Simulation summary

When MgCd<sub>2</sub>Hg<sub>2</sub>Te<sub>5</sub> [C2/m] (at a pressure of 2 GPa) is calculated with SevenNet-l3i5 (machine-learned potential), the volume per atom is 27.8 A^3/atom.
We ran SevenNet-l3i5 (machine-learned potential) on IrCo<sub>6</sub>Pt<sub>5</sub> [Cmmm] and found that its polycrystalline shear modulus in the Voigt-Reuss-Hill approximation is 84.19 GPa, its Hill-averaged Young's modulus is 223.1 GPa, its Hill-averaged Poisson ratio is 0.325, its v<sub>L</sub> (polycrystal) is 4.547 km/s, its aggregate shear-wave velocity V<sub>S</sub> is 2.316 km/s and its θ<sub>D</sub> from the mean sound velocity is 325.2 K.
We ran WC on SnHgZn<sub>2</sub>S<sub>4</sub> [I-42m] ((001)-plane biaxial strain: -3%, cell clamped out of plane) and found that its hole effective mass (harmonic mean over directions) is 1.292 mₑ.
When LuMgSn<sub>2</sub> [P4/nmm] is calculated with r²SCAN, the compression modulus is 61 GPa.
When Hf2TiSe4Te2 [C2/m] is calculated with r2SCAN-L (remark: doubtful: it includes the strain energy of another functional's geometry), the ΔH<sub>f</sub> is -1.21 eV atom⁻¹.
We ran rev-vdW-DF2 on SbTeSe<sub>4</sub> [C2/m] (C2/m ordered phase) and found that its average DOS within approximately ±0.4 eV of the Fermi level is 0.385 states/eV per atom and its total energy with respect to the C2/c-ordered phase is 0.435 meV per atom.
We ran GGA-PBEsol on Sc<sub>4</sub>AuHgC<sub>2</sub> [P-6m2] and found that its average DOS within approximately ±0.2 eV of the Fermi level is 0.751 states/eV per atom.
When SrLiSb [P6<sub>3</sub>/mmc] is calculated with r²SCAN, the average electron effective mass is 0.38 mₑ.
When YCu<sub>2</sub>AlGa [I4mm] is calculated with r²SCAN, the average DOS within approximately ±0.2 eV of the Fermi level is 0.475 states/eV per atom.
When Ti6C [P-31m] is calculated with HSE12s, the average DOS within approximately ±0.2 eV of the Fermi level is 0.335 states/eV per atom.
We ran BEEF-vdW on CaCe<sub>2</sub>O<sub>4</sub> [Fd-3m] and found that its volume per atom is 18.4 A^3/atom.
We ran PBEsol+DMFT on Rh<sub>8</sub>Co [I4/mmm] (at a pressure of 2 GPa) and found that its largest persistent d-electron local moment in the paramagnet is 0.689 μ_B, its maximum short-time (τ = 0) d-shell moment is 1.679 μ_B and its quasi-particle mass in units of the bare band mass is 1.366.
When TiWAl<sub>10</sub> [P312] (+1.5% (0001) biaxial strain) is calculated with MACE-MPA-0 (machine-learned potential), the strain energy E<sub>s</sub> is 5.006 meV per atom and the average in-plane normal stress (+ tensile, − compressive) is 3.335 GPa.
When Ag<sub>5</sub>Zn<sub>3</sub> [P2/m] is calculated with r²SCAN, the volume per atom is 16.0 A^3/atom.
When MgV<sub>2</sub>O<sub>4</sub> [I4<sub>1</sub>/amd] (at a pressure of 10 GPa) is calculated with PBEsol+SOC, the highest spin moment of any atom is 1.522 μ_B and the largest orbital moment magnitude on any atom is 0.046 μ_B. Experiment gives MgV2O4 (I41/amd) at ambient pressure an ordered moment of 0.7 μB (for V, neutron diffraction).
We ran B3PW91 on Sn<sub>4</sub>Se<sub>3</sub>SC<sub>4</sub>N<sub>4</sub>F<sub>4</sub> [Pm] and found that its theoretical E<sub>g</sub> is 3.70 eV.
When Mo2VSe6 [C2/m] is calculated with PET-OMat-S (machine-learned potential) (remark: doubtful: it includes the strain energy of another functional's geometry), the ΔH<sub>f</sub> is -0.56 eV atom⁻¹.
We ran GGA-PBEsol on Cu2HgGeSeS2Te [Cm] (on the lattice of Cu2HgSiSeS2Te) and found that its compression modulus is 77 GPa.
When C<sub>14</sub>H<sub>8</sub>S<sub>6</sub> [P2<sub>1</sub>/c] is calculated with HSE06+D3(BJ) (remark: doubtful: the cell isn't fully relaxed), the frequency of the lowest Γ-point optical mode (negative values denote imaginary frequencies) is 14.65 cm^-1.
When Mg<sub>2</sub>SnS<sub>4</sub> [I-42m] is calculated with GGA-PBEsol, the theoretical E<sub>g</sub> is 2.33 eV. Experimentally, Mg2SnS4 (orthorhombic, Pnma) has a band gap of 2.05 eV (approximate).
We ran MS-B86bl on CsPCl<sub>6</sub> [F-43m] and found that its average electron effective mass is 1.45 mₑ.
We ran r2SCAN+D3(BJ) on EuGe2-type barium disilicide and found that its average DOS within approximately ±0.2 eV of the Fermi level is 0.285 states/eV per atom and its average v<sub>F</sub> is 5.825 10⁵ m/s.
When SiHBr<sub>3</sub> [P6<sub>3</sub>] (at a pressure of 2 GPa) is calculated with r2SCANh, the theoretical direct gap E<sub>g</sub>,dir is 5.867 eV.
We ran GGA-PBEsol on Rb<sub>2</sub>CaMgSb<sub>2</sub> [P-4m2] and found that its volume per atom is 36.3 A^3/atom.